First-principles data

tetragonal Ca2IrO4 [P4/mmm, #123]; SevenNet-0 (machine-learned potential); volume 14 Å³ per atom [measured: Ca2IrO4 (P-62m): volume 11.70 Å³/atom (diffraction)]
RbCrSe2 [R-3m]; WC (remark: without LO-TO splitting); highest phonon wavenumber at q = 0 (without LO–TO splitting) 255 cm⁻¹
PbMoF6 [P312]; LDA (remark: doubtful: it includes the strain energy of another functional's geometry); ΔHf -2.5 eV/atom
CuBC4N4 [P-43m]; HSE06; volume 16 Å³ per atom
trigonal WHfS2Se2 [P3m1, #156]; r2SCAN+rVV10; volume 22 Å³ per atom
Ta3GaC2 [P63/mmc]; r2SCAN-L; calculated band gap Eg 0.0 eV
cubic Ca3GeO5 [P-43m, #215]; r²SCAN; electron effective mass m* 0.43 m_e
FeSi-type cobalt monosilicide, uniaxial strain ∥ [111]: +2%; OFR2; volume 11 Å³ per atom
orthorhombic C4H6N2S2Pb [Pmmn, #59]; r2SCAN+D3(BJ); ΔHf 0.0 eV/atom
orthorhombic Ca3SiO [Imma, #74], uniaxial strain ∥ [100]: +2%; MS-B86bl; E(ε) − E(0) 3.076 meV atom⁻¹; stress along the uniaxial loading direction (positive for tension) 2.288 GPa
orthorhombic MnFe3Co2Ni2 [Amm2, #38]; MACE-MPA-0 (machine-learned potential); compression modulus 135 GPa
tetragonal FeCo2Pd [P4/mmm, #123]; PBEsol; electronic DOS in a window of about ±0.2 eV centered on the Fermi energy 0.918 states/eV per atom; mean Fermi velocity ⟨vF⟩ 3.423 10⁵ m/s; spin polarization ratio near the Fermi energy -65.31 %; max. atomic spin moment ms 2.764 Bohr magnetons; spin-orbit-induced magnetic anisotropy energy (positive for an easy axis) -0.025 meV atom⁻¹; Ku -0.346 MJ/m³
monoclinic dibarium trisilicate [P2_1, #4], -1.5% biaxial strain parallel to (001); HSE06; electron effective mass m* 0.46 m_e
rhombohedral CsO3I [R3m, #160]; PBEsol; volume 20 Å³ per atom [measured: volume 20.37 Å³/atom (296 K, diffraction)]
Fe8Al2Si [C2/m], spins ferromagnetic; rMS-RPBEl; electronic DOS in a window of about ±0.4 eV centered on the Fermi energy 0.793 states/eV per atom; spin polarization ratio near the Fermi energy -17.97 %; max. atomic spin moment ms 2.199 Bohr magnetons
CdO [Fm-3m], +2.25% uniaxial strain along [001]; LDA; volume 13 Å³ per atom [measured: unstrained CdO (Fm-3m): volume 12.94 Å³/atom (diffraction)]
monoclinic Cs2BaCd2S4 [C2/m, #12]; TASK (remark: doubtful); hole effective mass (harmonic mean over directions) 1.625 m_e
SnSeO [P31]; DD-r2SCANH; calculated band gap Eg 2.5 eV
rhombohedral La4Ti3O12 [R-3, #148], +1.6% biaxial strain parallel to (0001); GW (G0W0@HSE06); calculated band gap Eg 4.8 eV [measured: unstrained La4Ti3O12 (R-3): band gap 3.95 eV (powder, diffuse reflectance onset)]
triclinic C16H22Br6F2N2Pb [P-1, #2]; SevenNet-l3i5+D3(BJ) (machine-learned potential); volume 12 Å³ per atom
cubic manganese monogermanide [P2_13, #198], +1% biaxial strain parallel to (111); PBEsol; electronic DOS in a window of about ±0.2 eV centered on the Fermi energy 0.638 states/eV per atom; spin polarization ratio near the Fermi energy 6.69 %; max. atomic spin moment ms 2.039 Bohr magnetons; E(ε) − E(0) 1.910 meV atom⁻¹; mean in-plane stress σ∥ (positive = tensile) 2.627 GPa [measured: unstrained MnGe (B20 cubic, P213): ordered moment 1.83 μB (for Mn, 10 K, neutron powder diffraction)]
tetragonal ScPt5As [P4/mmm, #123]; HSE06; lowest zone-center optical phonon frequency (negative if imaginary) 82.48 cm⁻¹
C6H16ClIN2Zn [C2/c]; HSEsol; calculated min. direct gap 5.837 eV
trigonal Pb2CdBeSe4 [P3m1, #156]; optPBE-vdW; calculated band gap Eg 0.7 eV
orthorhombic FePtNiSi3 [Pmm2, #25]; r²SCAN; ΔHf -0.2 eV/atom
monoclinic PdSiS4 [P2/m, #10]; rev-vdW-DF2; average nearest-neighbor distance at the 6-coordinate Si site 2.323 Å
orthorhombic TaMoRuCo5 [Pmm2, #25]; SevenNet-0 (machine-learned potential); Hill-averaged shear modulus GH 57.74 GPa; polycrystalline Young's modulus (Hill) 160.7 GPa; Poisson's ratio (Hill) 0.392; polycrystalline longitudinal sound velocity 5.383 km/s; shear sound speed (polycrystalline) 2.269 km/s; elastic Debye temperature θD 329.6 K
orthorhombic Sb2GaP2As [Immm, #71], external pressure of 10 GPa; r²SCAN; volume 19 Å³ per atom
orthorhombic Mn5Fe [Amm2, #38]; MEAM (force field); Hill-averaged shear modulus GH 36.54 GPa; polycrystalline Young's modulus (Hill) 100.9 GPa; Poisson's ratio (Hill) 0.381; polycrystalline longitudinal sound velocity 5.055 km/s; shear sound speed (polycrystalline) 2.219 km/s; elastic Debye temperature θD 322.9 K
hexagonal TiCoGe [P-62m, #189]; MACE-MPA-0 (machine-learned potential); volume 14 Å³ per atom
rhombohedral GaCoF6 [R-3, #148]; PBEsol; volume 12 Å³ per atom
trigonal GaSF [P3m1, #156], external pressure of 0.5 GPa; r2SCAN+D3(BJ); hole effective mass (harmonic mean over directions) 1.809 m_e